First-principles data

| formula | symmetry | case | theory | remark | result | measured |
|---|---|---|---|---|---|---|
| Pb3S2Se | I4/mmm | - | HSE06@PBE | - | calculated band gap 0.53 eV | - |
| BaSrZr2O6 | P4/mmm | - | PBEsol | - | volume 14.4 Å³ per atom | - |
| Fe2AsO5 | I4_1/amd | lattice parameters set to Fe2PO5 values | PBEsol | - | calculated band gap 0.00 eV | - |
| θ-tantalum nitride | - | - | AM05 | doubtful: it includes the strain energy of another functional's geometry | formation energy -1.24 eV per atom | TaN (phase not stated): formation enthalpy = -58.2 kcal/mol (298 K) |
| GaIn2BP4 | Pm | shear strain of +4.5% between the [010] and [001] directions | PBE | doubtful: the gap is so narrow that the bands may be inverted | electron effective mass 0.40 electron masses | - |
| WTiO4 | I-4m2 | - | PBE | - | lowest optical phonon at the zone centre (negative if imaginary) 113.0 cm⁻¹ | - |
| GaSc4N5 | I4/m | - | PBEsol | - | lowest optical phonon at the zone centre (negative if imaginary) 100.0 cm⁻¹; mean electronic relative permittivity 10.75; long-wavelength refractive index (mean over directions) 3.278 | - |
| Pb2ZnSTe2 | P3m1 | - | PBE | - | formation energy -0.31 eV per atom | - |
| MnP-type chromium phosphide | - | - | PBE | - | volume 12.1 Å³ per atom | volume = 12.47 Å³/atom (diffraction) |
| Cr2SiO4 | Fddd | -1.5% uniaxial strain along [001] | PBE | - | largest spin moment on one atom 2.627 μB; energy relative to the unstrained cell 1.720 meV/atom; uniaxial stress, positive in tension -3.158 GPa | - |
| Cu2O | Pn-3m | +1.5% uniaxial strain along [111] | PBEsol | - | volume 12.8 Å³ per atom | unstrained Cu2O (Pn-3m): volume = 12.96 Å³/atom (diffraction) |
| TaVO5 | I4mm | - | rev-vdW-DF2 | doubtful: the gap is so narrow that the bands may be crossed or inverted | calculated smallest direct gap 0.112 eV | - |
| Na2Be3S4 | P-6m2 | +2.4% biaxial strain in the (0001) plane | rSCAN | doubtful | hole mass (harmonic mean over directions) 0.802 m_e | - |
| VCd2Ge | P4/mmm | - | PBE | - | volume 18.8 Å³ per atom | - |
| Na3In | Fm-3m | lattice parameters set to Na3Hg values | PBEsol | without LO-TO splitting | highest zone-center phonon 154 cm⁻¹ | - |
| In2GaPAs2 | P3m1 | under uniaxial strain of +3% in the [0001] direction | SevenNet-l3i5 (machine-learned potential) | - | energy relative to the unstrained cell 6.284 meV/atom; uniaxial stress, positive in tension 2.523 GPa | - |